Computed values

With DFT (r2SCAN), we obtain for Au4In2Bi (space group C2/c) a main component Vzz of the EFG tensor at In of 9.20 ×10²¹ V/m², an EFG asymmetry parameter η at the In site of 0.90, a modulus of the indium nuclear quadrupole coupling e²Qq/h of 172 MHz, a highest NQR transition frequency for In of 26.6 MHz, a main component Vzz of the EFG tensor at Bi of -18.1 ×10²¹ V/m² and an EFG asymmetry parameter η at the Bi site of 0.85.

Calculations on Ag₅Mg₃F₁₂ (space group P6̄2m) with DFT (r2SCAN) yield a main component Vzz of the EFG tensor at Mg of 0.93 ×10²¹ V/m², an EFG asymmetry parameter η at the Mg site of 0.26, a modulus of the magnesium nuclear quadrupole coupling e²Qq/h of 4.47 MHz and a highest NQR transition frequency for Mg of 1.32 MHz.

Calculations on Ca6GeO8 (space group Fm-3m) with DFT (r2SCAN) yield a main component Vzz of the EFG tensor at Ca of 3.91 ×10²¹ V/m², an EFG asymmetry parameter η at the Ca site of 0.62, a modulus of the calcium nuclear quadrupole coupling e²Qq/h of 3.86 MHz, a highest NQR transition frequency for Ca of 0.794 MHz and a main component Vzz of the EFG tensor at Ge of 0.00 ×10²¹ V/m².

With DFT (r2SCAN), we obtain for Na₃Li₂AgCl₆ (space group C2/m) a main component Vzz of the EFG tensor at Li of 0.014 ×10²¹ V/m², an EFG asymmetry parameter η at the Li site of 0.27, a modulus of the lithium nuclear quadrupole coupling e²Qq/h of 0.014 MHz, a highest NQR transition frequency for Li of 0.007 MHz, a main component Vzz of the EFG tensor at Ag of 1.82 ×10²¹ V/m² and an EFG asymmetry parameter η at the Ag site of 0.21.

With r2SCAN+U, we obtain for Li₂Pb₂CuB₄O₁₀ (space group C2/c) a main component Vzz of the EFG tensor at Cu of -9.92 ×10²¹ V/m², an EFG asymmetry parameter η at the Cu site of 0.14, a modulus of the copper nuclear quadrupole coupling e²Qq/h of 52.8 MHz and a highest NQR transition frequency for Cu of 26.5 MHz.

Calculations on AuCu3-type UGe₃ (space group Pm3̄m) with DFT (r2SCAN) yield a main component Vzz of the EFG tensor at Ge of 14.7 ×10²¹ V/m², an EFG asymmetry parameter η at the Ge site of 0.05, a modulus of the germanium nuclear quadrupole coupling e²Qq/h of 69.7 MHz and a highest NQR transition frequency for Ge of 11.6 MHz.

With DFT (r2SCAN), we obtain for Sc3OsAl3Si2 (space group P-62m) a main component Vzz of the EFG tensor at Sc of -2.12 ×10²¹ V/m², an EFG asymmetry parameter η at the Sc site of 0.74, a modulus of the scandium nuclear quadrupole coupling e²Qq/h of 11.3 MHz, a highest NQR transition frequency for Sc of 2.27 MHz, a main component Vzz of the EFG tensor at Al of -3.06 ×10²¹ V/m² and an EFG asymmetry parameter η at the Al site of 0.65.

With r2SCAN+rVV10, we obtain for Rb₂HfBr₄Cl₂ (space group C2/m) a main component Vzz of the EFG tensor at Rb of -0.62 ×10²¹ V/m², an EFG asymmetry parameter η at the Rb site of 0.50, a modulus of the rubidium nuclear quadrupole coupling e²Qq/h of 2.00 MHz, a highest NQR transition frequency for Rb of 1.04 MHz, a main component Vzz of the EFG tensor at Hf of -12.3 ×10²¹ V/m² and an EFG asymmetry parameter η at the Hf site of 0.08.

With DFT (r2SCAN), we obtain for Sc₆FeAs₂ (space group P6̄2m) a main component Vzz of the EFG tensor at Fe of 1.68 ×10²¹ V/m², an EFG asymmetry parameter η at the Fe site of 0.00, a main component Vzz of the EFG tensor at As of 0.33 ×10²¹ V/m², an EFG asymmetry parameter η at the As site of 0.00, a modulus of the arsenic nuclear quadrupole coupling e²Qq/h of 2.45 MHz and a highest NQR transition frequency for As of 1.23 MHz.

In experiments on Gd (P63/mmc), the quadrupole coupling is 108 MHz (for Gd, for ¹⁵⁵Gd, at 4.2 K, by Mössbauer spectroscopy, on a polycrystal). Calculations on Gd (space group Cmme) with DFT (r2SCAN) yield a main component Vzz of the EFG tensor at Gd of 5.49 ×10²¹ V/m², an EFG asymmetry parameter η at the Gd site of 0.83, a modulus of the gadolinium nuclear quadrupole coupling e²Qq/h of 169 MHz and a highest NQR transition frequency for Gd of 93.5 MHz.

Calculations on CsAs₂Se₄ (space group P1̄) with r2SCAN+rVV10 yield a main component Vzz of the EFG tensor at Cs of -5.59 ×10²¹ V/m², an EFG asymmetry parameter η at the Cs site of 0.25, a modulus of the cesium nuclear quadrupole coupling e²Qq/h of 0.463 MHz and a highest NQR transition frequency for Cs of 0.099 MHz.

Calculations on SrRhCu₂Ga₄ (space group R3̄m) with DFT (r2SCAN) yield a main component Vzz of the EFG tensor at Sr of -0.86 ×10²¹ V/m², an EFG asymmetry parameter η at the Sr site of 0.00, a modulus of the strontium nuclear quadrupole coupling e²Qq/h of 6.36 MHz, a highest NQR transition frequency for Sr of 1.06 MHz, a main component Vzz of the EFG tensor at Cu of -0.77 ×10²¹ V/m² and an EFG asymmetry parameter η at the Cu site of 0.00.

Calculations on TaPo₂Cl₆ (space group P1̄) with r2SCAN+rVV10 yield a main component Vzz of the EFG tensor at Ta of 9.88 ×10²¹ V/m², an EFG asymmetry parameter η at the Ta site of 0.80, a modulus of the tantalum nuclear quadrupole coupling e²Qq/h of 758 MHz and a highest NQR transition frequency for Ta of 151 MHz.

With DFT (r2SCAN), we obtain for Ca₂Sn (space group P6₃/mmc) a main component Vzz of the EFG tensor at Sn of 3.79 ×10²¹ V/m² and an EFG asymmetry parameter η at the Sn site of 0.00.

Calculations on ordered HfAs₀.₅P₀.₅ (space group P6₃/mmc) with DFT (r2SCAN) yield a main component Vzz of the EFG tensor at Hf of -7.38 ×10²¹ V/m², an EFG asymmetry parameter η at the Hf site of 0.00, a modulus of the hafnium nuclear quadrupole coupling e²Qq/h of 602 MHz, a highest NQR transition frequency for Hf of 129 MHz, a main component Vzz of the EFG tensor at As of -0.31 ×10²¹ V/m² and an EFG asymmetry parameter η at the As site of 0.00.

Calculations on SrAlTcO₅ (space group C2/c) with DFT (r2SCAN) yield a main component Vzz of the EFG tensor at Sr of 9.43 ×10²¹ V/m², an EFG asymmetry parameter η at the Sr site of 0.38, a modulus of the strontium nuclear quadrupole coupling e²Qq/h of 69.5 MHz, a highest NQR transition frequency for Sr of 11.5 MHz, a main component Vzz of the EFG tensor at Al of 0.70 ×10²¹ V/m² and an EFG asymmetry parameter η at the Al site of 0.01.

With r2SCAN+rVV10, we obtain for La₂ZnS₄ (space group Pnma) a main component Vzz of the EFG tensor at Zn of -1.65 ×10²¹ V/m², an EFG asymmetry parameter η at the Zn site of 0.87, a modulus of the zinc nuclear quadrupole coupling e²Qq/h of 4.86 MHz and a highest NQR transition frequency for Zn of 1.31 MHz.

With DFT (r2SCAN), we obtain for La₂Rh₃Sn₅ (space group Ibam) a main component Vzz of the EFG tensor at La of 2.13 ×10²¹ V/m², an EFG asymmetry parameter η at the La site of 0.71, a modulus of the lanthanum nuclear quadrupole coupling e²Qq/h of 10.6 MHz and a highest NQR transition frequency for La of 2.16 MHz.

With DFT (r2SCAN), we obtain for Zr₂CuGa₃ (space group P6₃/mmc) a main component Vzz of the EFG tensor at Zr of 0.07 ×10²¹ V/m², an EFG asymmetry parameter η at the Zr site of 0.00, a modulus of the zirconium nuclear quadrupole coupling e²Qq/h of 0.317 MHz, a highest NQR transition frequency for Zr of 0.095 MHz, a main component Vzz of the EFG tensor at Cu of 2.40 ×10²¹ V/m² and an EFG asymmetry parameter η at the Cu site of 0.00.

Calculations on BaSrBiF₂ (space group I4mm) with r2SCAN+rVV10 yield a main component Vzz of the EFG tensor at F of -1.15 ×10²¹ V/m² and an EFG asymmetry parameter η at the F site of 0.44.

With r2SCAN+rVV10, we obtain for CsTlGeOSe₂ (space group C2/m) a main component Vzz of the EFG tensor at Cs of 6.96 ×10²¹ V/m², an EFG asymmetry parameter η at the Cs site of 0.35, a modulus of the cesium nuclear quadrupole coupling e²Qq/h of 0.577 MHz, a highest NQR transition frequency for Cs of 0.122 MHz, a main component Vzz of the EFG tensor at Tl of -16.9 ×10²¹ V/m² and an EFG asymmetry parameter η at the Tl site of 0.02.

Calculations on Nb₂NiSeS₄ (space group Cmcm) with r2SCAN+rVV10 yield a main component Vzz of the EFG tensor at Ni of -1.96 ×10²¹ V/m², an EFG asymmetry parameter η at the Ni site of 0.19, a modulus of the nickel nuclear quadrupole coupling e²Qq/h of 7.68 MHz, a highest NQR transition frequency for Ni of 3.86 MHz, a main component Vzz of the EFG tensor at Nb of -3.40 ×10²¹ V/m² and an EFG asymmetry parameter η at the Nb site of 0.99.

Calculations on LaErTe3 (space group Cmcm) with r2SCAN+rVV10 yield a main component Vzz of the EFG tensor at La of -5.99 ×10²¹ V/m², an EFG asymmetry parameter η at the La site of 0.54, a modulus of the lanthanum nuclear quadrupole coupling e²Qq/h of 29.8 MHz and a highest NQR transition frequency for La of 6.20 MHz.

With r2SCAN+rVV10, we obtain for C₁₂H₁₇NO₂S₄ (space group P1̄) a main component Vzz of the EFG tensor at N of 8.85 ×10²¹ V/m², an EFG asymmetry parameter η at the N site of 0.65, a modulus of the nitrogen nuclear quadrupole coupling e²Qq/h of 4.37 MHz and a highest NQR transition frequency for N of 3.99 MHz.